Calculated properties

Formula & Symmetry & Case & Theory & Remark & Result & measured \\
\hline
Ba$_{2}$F$_{4}$O$_{3}$W & Cc, No. 9 & Cl dopant on a F site (ClF) (site 3 of 4), substitution level 1/16 & r2SCAN+SOC & doubtful: it includes the strain energy of another functional's geometry & energy of substitution 2.3 eV & - \\
HfZrBi intermetallic & Pnma, No. 62 & Pb dopant on a Bi site (PbBi), substitution level 1/8 & PBEsol & - & energy of substitution 0.5 eV & - \\
Y8Sb3Te4 & C2/m & Se substituting for Te (site 3 of 3), 1 in 8 & LDA & doubtful: it includes the strain energy of another functional's geometry & energy of substitution -0.9 eV & - \\
CaITeTl & R3m, No. 160 & 2D sheet, 1 layer thick & HSE06 & - & computed minimum direct band gap 3.136 eV & - \\
Ba2SrCaO4 & P4/mmm & - & PBEsol & - & orientationally averaged electronic relative permittivity ε$_{r}$,∞ 4.123; isotropically averaged refractive index n(λ → ∞) 2.031 & - \\
Ba2Pt2Al & R-3m & (10-10) surface, 3.8 Å film & HSE06 & doubtful: it includes the strain energy of another functional's geometry & specific surface energy 0.5 J/m2 & - \\
PTeY$_{2}$ & P6$_{3}$/mmc, No. 194 & - & r2SCAN & - & D(E) averaged from about 0.4 eV below to about 0.4 eV above E$_{F}$ 0.373 states/eV per atom & - \\
Ta$_{5}$Sb$_{4}$ (tantalum antimonide) & I4/m, No. 87 & neutral Ta antisite on the Sb site (TaSb), 27-atom supercell, Sb-rich conditions & PET-MAD-S 1.6 (machine-learned potential) & - & formation energy E$_{f}$ 2.5 eV & - \\
MgAg3Ga3 & R-3 & neutral Mg vacancy, 28-atom cell, from the pure elements & LDA & doubtful: it includes the strain energy of another functional's geometry & formation energy E$_{f}$ 1.2 eV & - \\
Ti$_{3}$ZnN (titanium zinc nitride) & R-3m, No. 166 & - & HISS & - & D(E) averaged from about 0.4 eV below to about 0.4 eV above E$_{F}$ 0.472 states/eV per atom & - \\
CrFeSi & F-43m & Bi substituting for Si, 1 in 16 & vdW-DF-cx & doubtful: the moment doesn't fit the electron count, so bands are partly filled on this k-mesh & net spin magnetic moment per cell 0.629 μ_B; max. atomic spin moment m$_{s}$ 0.071 μ_B & - \\
Zr$_{5}$Sb$_{3}$ (zirconium antimonide) & P6$_{3}$/mcm, No. 193 & neutral interstitial Sb (Sb$_{i}$), 48-site supercell & HSE06 & - & D(E) averaged from about 0.4 eV below to about 0.4 eV above E$_{F}$ 0.607 states/eV per atom & - \\
Ti5Pt4Pd & P4/mmm & - & OFR2 & - & D(E) averaged from about 0.2 eV below to about 0.2 eV above E$_{F}$ 1.067 states/eV per atom & - \\
ordered Ba$_{0.5}$Sr$_{0.5}$F & R-3m, No. 166 & (11-20) face, 11.0 Å thin film & HISS+SOC & - & vacuum work function 2.1 eV & - \\
MoCoP (molybdenum cobalt phosphide) & Pnma, No. 62 & - & TASK & - & D(E) averaged from about 0.4 eV below to about 0.4 eV above E$_{F}$ 0.589 states/eV per atom & - \\
SrPtCuAl5 & Imm2 & (010) surface, 10.9 Å film & r2SCAN & - & average distance from each atom to its closest neighbor 2.543 angstrom; z$_{max}$ − z$_{min}$ of the slab's atomic positions 9.799 angstrom; shortest interatomic distance 2.323 angstrom & - \\
Pb$_{5}$SnTe$_{6}$ (lead tin telluride) & P2/m, No. 10 & neutral Pb vacancy (VPb) (site 2 of 3), 24-site supercell & r2SCAN & - & average nearest-neighbor outward relaxation at the defect site -0.019 angstrom; largest host-atom relaxation distance 0.198 angstrom & - \\
Sr$_{2}$Cu intermetallic & I4/mcm, No. 140 & (100) face, 11.4 Å thin film & N12 & - & computed energy gap 0.0 eV & - \\
WAs2 & C2/m & - & r2SCAN & - & unit cell dimension a 9.085 angstrom; b-axis length 3.350 angstrom; c-axis length 7.716 angstrom & a = 9.079, b = 3.318, c = 7.692 Å (on the paper's own axes) \\
YRh$_{2}$Zn$_{2}$ intermetallic & P4/mbm, No. 127 & (101) face, 11.2 Å thin film & r2SCAN & - & average distance from each atom to its closest neighbor 2.578 angstrom; z$_{max}$ − z$_{min}$ of the slab's atomic positions 10.15 angstrom; shortest interatomic distance 2.488 angstrom & - \\
Sc$_{2}$CoSi$_{2}$ (scandium cobalt silicide) & C2/m, No. 12 & (010) face, 5.9 Å thin film & LDA & - & D(E) averaged from about 0.2 eV below to about 0.2 eV above E$_{F}$ 0.978 states/eV per atom & - \\
Ru$_{2}$Co$_{3}$Al$_{5}$ intermetallic & P4/mmm, No. 123 & (101) face, 11.3 Å thin film & HSEsol & - & computed energy gap 0.0 eV & - \\
Bi2S2Te & Cm & - & r2SCAN+D3(BJ) & - & volume per atom 29 Å^3/atom & - \\
GeSi3C3Sn & C2 & neutral Sn-on-Si antisite (next to 2 C), 32-atom cell & HSEsol & - & computed width of the largest electronic gap close to E$_{F}$ 0.765 eV; computed highest occupied to lowest unoccupied eigenvalue gap 0.765 eV & - \\